DFT results

We ran GFN1-xTB (tight binding) on 2H-S2W (remark: doubtful: it relaxed to a cell whose proportions differ from the given one's by over 8%; without LO-TO splitting) and found that its ω_max(Γ) is 450 1/cm. Experiment gives it a highest zone-centre phonon of 438 cm⁻¹ (at 300 K, by infrared reflectance, on a pressed pellet). When FeNbV (Imma, no. 74) (lattice fixed to that of NbMnFe) is calculated with optB88-vdW, the N(E) within ~0.2 eV of E_F is 1.278 states/eV per atom. We ran GGA-PBEsol on Be2MgSe4Zn (I-4, no. 82) and found that its speed of sound (longitudinal, polycrystalline) is 5.007 km s⁻¹, its transverse elastic wave velocity in the polycrystal is 2.714 km s⁻¹ and its Debye temperature derived from elastic moduli is 331.0 K. We ran rSCAN on CdGe2O4Zn (Pm, no. 6) (remark: doubtful) and found that its electron effective mass m* is 0.64 m_0. When HgPb2STe2 (Imm2, no. 44) is calculated with MACE-MPA-0 (machine-learned potential) (remark: without LO-TO splitting), the ω_max(Γ) is 178 1/cm. We ran r2SCAN+D3(BJ) on At2Cd (P4_2/nmc, no. 137) and found that its highest Gamma-point phonon wavenumber of the calculated cell is 153.9 1/cm. When zinc-blende CoN is calculated with r²SCAN, the cell parameter a is 4.214 Å, the mass per unit volume is 6.473 g/cm³ and the mean nearest-neighbor separation is 1.825 Å. Experiment gives it a = 4.297 Å (zincblende). When FeSi-type RuSi (P2_13, no. 198) ((001) in-plane biaxial strain of +2.25%) is calculated with HSE, the mass per unit volume is 8.156 g/cm³, the mean nearest-neighbor separation is 2.374 Å, the min. Ru–1NN distance is 2.374 Å, the longest Ru bond length in the first coordination shell is 2.908 Å and the lattice strain perpendicular to the (001) planes is -2.109 %. Measurements on unstrained RuSi (cubic, T^4, P213) find a density of 8.3 g/cm³.